Relaxed structures from a DFT study of 3C-SiC (F-43m) with Be on 3.12% of the Si sites (1.5×10²¹ cm⁻³); periodic array of neutral dopants, at the undoped r2SCAN lattice

They can include metastable forms, forms that only their symmetry keeps from distorting, and reference structures, such as a clean host or a free molecule. Many lattices were held, and may come from another functional.

A doped cell (1 Be, 32 C and 31 Si atoms, net moment 1 μB), relaxed in r2SCAN on the undoped crystal's lattice:
64
Lattice="8.7134 0 0 0 8.7134 0 0 0 8.7134" pbc="T T T"
Be 0 0 0
Si 4.357 0 0
Si 2.161 2.161 0.001
Si 0 4.357 0
Si 4.357 4.357 0
Si 6.553 6.553 0.001
C 1.105 1.105 1.105
C 5.445 1.089 1.089
C 3.269 3.269 1.089
C 7.624 3.269 1.089
C 1.089 5.445 1.089
C 5.444 5.444 1.089
C 3.269 7.624 1.089
C 7.609 7.609 1.105
Si 2.161 0.001 2.161
Si 0.001 2.161 2.161
Si 4.355 2.175 2.175
Si 2.175 4.355 2.175
Si 6.538 4.359 2.175
Si 4.359 6.538 2.175
Si 8.712 6.553 2.161
Si 6.553 8.712 2.161
C 3.269 1.089 3.269
C 7.624 1.089 3.269
C 1.089 3.269 3.269
C 5.446 3.267 3.267
C 3.267 5.446 3.267
C 7.624 5.444 3.269
C 1.089 7.624 3.269
C 5.444 7.624 3.269
Si 0 0 4.357
Si 4.357 0 4.357
Si 2.175 2.175 4.355
Si 6.538 2.175 4.359
Si 0 4.357 4.357
Si 4.357 4.357 4.357
Si 2.175 6.538 4.359
Si 6.538 6.538 4.355
C 1.089 1.089 5.445
C 5.444 1.089 5.444
C 3.267 3.267 5.446
C 7.624 3.269 5.444
C 1.089 5.444 5.444
C 5.446 5.446 5.446
C 3.269 7.624 5.444
C 7.624 7.624 5.445
Si 4.359 2.175 6.538
Si 2.175 4.359 6.538
Si 6.538 4.355 6.538
Si 4.355 6.538 6.538
Si 6.553 0.001 6.553
Si 8.712 2.161 6.553
Si 0.001 6.553 6.553
Si 2.161 8.712 6.553
C 3.269 1.089 7.624
C 7.609 1.105 7.609
C 1.089 3.269 7.624
C 5.444 3.269 7.624
C 3.269 5.444 7.624
C 7.624 5.445 7.624
C 1.105 7.609 7.609
C 5.445 7.624 7.624
Si 6.553 2.161 8.712
Si 2.161 6.553 8.712

A doped cell (1 Be, 32 C and 31 Si atoms, net moment 0.8 μB), relaxed in r2SCAN on the undoped crystal's lattice:
64
Lattice="8.7134 0 0 0 8.7134 0 0 0 8.7134" pbc="T T T"
Si 2.156 2.163 0.007
Si 4.359 4.354 0.004
Si 2.177 6.536 0.02
Si 6.55 6.557 0.007
Be 8.594 0.119 0.114
C 1.096 1.093 1.09
C 5.444 1.09 1.087
C 3.266 3.269 1.087
C 7.623 3.268 1.087
C 1.085 5.445 1.092
C 5.443 5.446 1.087
C 3.267 7.627 1.092
C 7.62 7.617 1.09
Si 2.156 0.01 2.16
Si 0.005 2.161 2.158
Si 4.354 2.176 2.173
Si 2.174 4.354 2.176
Si 6.536 4.358 2.173
Si 4.359 6.538 2.176
Si 8.703 6.556 2.16
Si 6.551 8.707 2.158
C 3.266 1.09 3.267
C 7.622 1.09 3.265
C 1.086 3.27 3.267
C 5.444 3.269 3.266
C 3.265 5.448 3.267
C 7.622 5.446 3.267
C 1.086 7.627 3.266
C 5.442 7.626 3.267
Si 4.359 0.007 4.351
Si 8.711 0.001 4.353
Si 2.174 2.179 4.351
Si 6.536 2.176 4.355
Si 4.355 4.357 4.354
Si 8.706 4.354 4.351
Si 2.172 6.54 4.353
Si 6.534 6.538 4.351
C 1.085 1.095 5.442
C 5.443 1.09 5.443
C 3.265 3.27 5.445
C 7.622 3.269 5.443
C 1.088 5.443 5.44
C 5.443 5.448 5.445
C 3.269 7.625 5.44
C 7.617 7.627 5.443
Si 2.177 0.024 6.533
Si 4.359 2.179 6.535
Si 2.172 4.356 6.537
Si 6.533 4.354 6.535
Si 4.357 6.54 6.537
Si 8.689 6.536 6.533
Si 6.55 0.01 6.553
Si 8.702 2.163 6.553
C 1.169 7.544 7.541
C 3.267 1.095 7.624
C 7.62 1.092 7.614
C 1.086 3.27 7.624
C 5.442 3.27 7.623
C 3.269 5.443 7.622
C 7.617 5.446 7.624
C 5.443 7.627 7.624
Si 4.356 0.001 8.712
Si 6.551 2.161 8.704
Si 8.711 4.356 8.712
